DFT results

At the HSE level, MgCrO4 [C2/m] shows a calculated bandgap energy of 3.78 eV.
Experiment gives Ba2NiWO6 (Fm-3m) a volume of 13.12 Å³/atom (diffraction). At the r²SCAN+rVV10 level, barium nickel tungstate [No. 225] shows a V/N of 13.0 Å³ per atom.
At the r²SCAN level, PbSe2 [I4/mcm] shows an equilibrium crystal shape (ECS) elongation of 1, a flatness of the equilibrium crystal shape of 1.25, a percentage area of the main crystallographic form in the equilibrium habit of 70 %, a weighted surface energy γ̄ (Wulff shape) of 0.25 J m-2, an energy of formation for a particle 5 nanometres in size of -0.352 eV per atom and a particle sphericity from the Wulff construction of 0.91.
According to r²SCAN+rVV10, GdBiS3 [No. 62] (remark: the magnetic order is undecided) has a net magnetization of 0.00 μB per atom.
At the r²SCAN+rVV10 level, Cu2MgSiTe3Se [No. 8] shows a compression modulus of 58 GPa.
According to r²SCAN, α-zirconium oxide phosphate has a compression modulus of 87 GPa.
At the r²SCAN level, Nb2Fe3Al [No. 194] shows a max. atomic moment of 2.29 Bohr magnetons, a saturation magnetization of 0.00 T, a magnitude of the spin polarisation P at the Fermi energy of 0.00 % and a FM stabilisation energy against the most favourable competing order of -31 meV per magnetic atom.
According to r²SCAN, MnNiAl2(112) [No. 139] has a surface formation energy of 1.48 J m-2.
According to r²SCANh, Cu16WMo7O32 [No. 23] has a calculated E_gap with SO coupling of 2.37 eV, a density of 4.79 g/cc and an E_compound − E_competing phases of 60 meV/atom.
At the HSE level, Be2GeSiAs4 [No. 82] shows a calculated bandgap energy of 1.25 eV.
According to r²SCAN, MnBe2Si [No. 119] has a shear modulus of 145 GPa and a Young's modulus E of 330 GPa.
At the r²SCAN level, Ca3Pd6Sn5 [No. 59] shows a net magnetization of 0.00 μB per atom.
At the r²SCAN level, AgCuCdSiSe4 [No. 82] shows a calculated minimum direct energy gap of 0.66 eV.
According to a hydrogen-like model (on r²SCAN+rVV10's band mass), Cd-site Na in AgCd2AlTe4 [No. 121] (remark: a hydrogen-like estimate) has a deepest defect energy level (above the VBM or below the CBM, whichever is closer) of 0.06 eV and an EA − EV of 0.06 eV.
According to r²SCAN, ScSbS3 [Pnma] has a r2SCAN high-frequency relative permittivity of 8.05.
At the r²SCAN level, TiFeAl [No. 38] shows a V/N of 14.3 Å³ per atom.